Calculated properties

At the rSCAN level, a neutral Pt vacancy (V_Pt) in Cu1 Ni1 Pt1 [No. 216] (24-atom cell) (remark: doubtful) shows a density of states within about 0.4 eV of the Fermi energy of 1.004 states/eV per atom and a spin polarisation of the electronic states near the Fermi level of -58.57 %.
According to vdW-DF, O6 Pb2 V1 Y1 [No. 38] has a hole effective mass mh* harmonically averaged over directions of 0.775 m_e.
At the PBEsol level, Co1 O3 Y1(11-20) surface [No. 167] (5.3 Å film) shows an electron affinity of 4.86 eV.
At the PBE+D4 level, neutral antisite Ga on the As sublattice (Ga_As) in SC16 GaAs (32-atom cell, Ga-rich) (remark: doubtful: it includes the strain energy of another functional's geometry) shows a formation energy of 0.69 eV.
According to optB88-vdW, Nb incorporated on the Zr sublattice (Nb_Zr) in C15 ZrCo2 [No. 227] (25% Nb) has a density of states within about 0.4 eV of the Fermi energy of 1.350 states/eV per atom.
According to MACE-MPA-0+D3(BJ) (machine-learned potential), In4 S1 Se1 Te2 [No. 6] has a shear modulus (VRH average) of 10.83 GPa, a Young's modulus (Voigt–Reuss–Hill average) of 27.83 GPa, a maximum phonon frequency at Γ (simulation cell) of 251.0 cm-1, an energy of mixing ΔE_mix (reference states: In4Se3S and In4Te3S, both in space group Pm) of 0.234 meV/atom and a νH of 0.285.
At the PET-OMAD-S (machine-learned potential) level, Au1 Ge2 Sb1 Te5(11-20) surface [No. 156] (4.2 Å film) shows a γ_surf of 0.24 J/m2.
At the LDA level, neutral interstitial F (F_i) in C1 Ge1 Si2 [No. 156] (36-atom cell, from the pure elements) (remark: doubtful: it includes the strain energy of another functional's geometry) shows a formation energy of -3.15 eV.
According to WC, Cu has a density of states within about 0.2 eV of the Fermi energy of 0.292 states/eV per atom and a mean Fermi speed of 10.98 10⁵ m/s.
Experiment gives Cd1 Te1 (F-43m) a volume of 34.01 Å³/atom (diffraction). According to PET-MAD-S 1.6+D3(BJ) (machine-learned potential), Cd1 Te1 has a cell volume per atom of 34.5 Å³ per atom.
According to LDA, neutral antisite Al on the Hf sublattice (Al_Hf) in Al3 Au1 Hf2 [No. 166] (24-atom cell) has a density of states within about 0.4 eV of the Fermi energy of 0.540 states/eV per atom.
At the PBE level, Ge1 Hf1 O8 Si1 Zr1 [No. 82] (remark: doubtful: it includes the strain energy of another functional's geometry) shows a formation enthalpy of -2.81 eV atom⁻¹.
According to PBE, Hf1 O4 Zr1 [No. 7] has a length of lattice vector a of 5.105 Å, a b of 5.075 Å and a lattice parameter c of 5.295 Å.
At the rSCAN level, a neutral Ga self-interstitial (Ga_i) in Ga1 In2 N3 [No. 156] (36-atom cell) (remark: doubtful: the moment doesn't fit the electron count, so bands are partly filled on this k-mesh) shows a calculated largest spacing between adjacent energy levels near the Fermi level of 0.444 eV and a calculated HOMO-LUMO gap of 0.000 eV.
At the SevenNet-l3i5 (machine-learned potential) level, a neutral Zn vacancy (V_Zn) (site 6 of 7) in Mg1 O8 Zn7 [No. 156] (48-atom cell, from the pure elements) shows a formation energy of 4.93 eV.
According to PBEsol, Fe incorporated on the Ga sublattice (Fe_Ga) (site 1 of 3) in Al2 As5 Ga3 [No. 8] (1 in 9) has a calculated HOMO-LUMO gap of 0.000 eV.
At the PBE level, the (001) surface of γ-TeO2 [P212121] (17.6 Å film) shows a γ_surf of 0.44 J/m2.
Measurements on PbSe (Fm-3m) find a bulk modulus of 54 GPa (clausthalite). At the PBE level, B1 PbSe shows a bulk modulus of 46 GPa.
At the PBE+D3(BJ) level, I8 Pb3 Sn1 [No. 164] shows a calculated E_gap of 2.00 eV.
According to PBEsol, a neutral Bi vacancy (site 2 of 2) in ScBi2AlO6 [R3] (30-atom cell) has an average outward breathing displacement of the defect's nearest neighbours of 0.138 Å and a max. displacement of host atoms of 0.408 Å.
At the PBEsol level, a neutral Si vacancy (V_Si) (site 8 of 9) in C1 Ge2 Si9 [No. 156] (48-atom cell, from the pure elements) shows a formation energy of 1.71 eV.
According to PBE, the (110) surface of HfSiO4 [I41/amd] (9.3 Å film) has an electron affinity of 3.37 eV.
When bulk Al1 Pt1 (P213) is measured, the band gap is 0 eV (a metal, no gap). At the LDA level, Al1 Pt1(110) surface [No. 123] (13.5 Å film) shows a calculated E_gap of 0.00 eV.
According to MACE-MPA-0 (machine-learned potential), neutral antisite Ru on the Pt sublattice (Ru_Pt) in Pt1 Ru2 [No. 155] (24-atom cell, Pt-rich) has a formation energy of -0.44 eV.